Compound, Space group, Functional, V/N [A^3/atom], experimental value
LaSi2P6, Cmc2_1, r2SCAN, 21.0, -
ZrCaSi2O7, C2, r2SCAN, 12.4, volume = 12.38 Å³/atom (diffraction)
RuMg3Sc2, P4/mmm, r2SCAN+rVV10, 20.8, -
BaV4O9, P2/c, HSE06, 12.1, "volume = 11.75 Å³/atom (293 K, diffraction)"
CaLa3Fe4O12, Pm, r2SCAN, 11.8, -
Rh3Te2, Cmcm, r2SCAN+rVV10, 17.8, volume = 17.70 Å³/atom (diffraction)
Ca2LaFe2GaO8, Pmc21, HSE06, 12.2, -
Cd2P2Se6, R-3, HSE06+D3, 23.4, -
ZnCuAgSiTe4, Pc, HSE06, 28.5, -
CaGe(PO4)2, C2/c, r2SCAN, 11.5, "volume = 11.48 Å³/atom (293 K, diffraction)"
Mn5Si4O14, P-1, r2SCAN+U, 12.7, -
Ni5Fe4, I4/mmm, r2SCAN, 11.2, -
Au4Rh, I4/m, r2SCAN+rVV10, 16.5, -
BaS2, I4/mcm, r2SCAN+rVV10, 27.3, BaS2 (C2/c): volume = 29.04 Å³/atom (diffraction)
ordered K0.5Li0.5F, P4/nmm, r2SCAN, 13.1, -
ZnCu2SiSe2S2, C2, r2SCAN, 19.4, -
SnGa5Ti4, P4/m, r2SCAN, 16.2, -
Pd6Se, Pnma, r2SCAN, 15.9, -
SiAs4Se8, F-43m, r2SCAN+rVV10, 25.0, -
Zn3Nb, I4/mmm, r2SCAN, 15.2, Zn3Nb (Pm-3m): volume = 15.22 Å³/atom (diffraction)
Ti4ZrN, C2/c, r2SCAN, 16.0, -
HfYN2, R-3m, LDA, 12.3, -
Mn2ThSi2, I4/mmm, r2SCAN, 17.7, volume = 16.70 Å³/atom (diffraction)
Bi2SnPt3, Cmcm, r2SCAN, 22.1, -
Cu9AcLi2, R-3m, r2SCAN, 14.9, -
3R-NbS2, R3m, r2SCAN+D4, 19.9, -
Mo2Sm2C3, C2/m, r2SCAN+rVV10, 15.5, -
BiLa3O6, Cmcm, r2SCAN, 17.7, -
CsBa2Co2F11, I4/mmm, r2SCAN+U, 17.1, -
Sn3AuSe2, P-3m1, r2SCAN+rVV10, 24.7, -
GaLiGe, P6_3mc, r2SCAN+rVV10, 16.9, volume = 17.07 Å³/atom (diffraction)
AlIn2Hf2C4, P6_3/mmc, r2SCAN, 13.9, -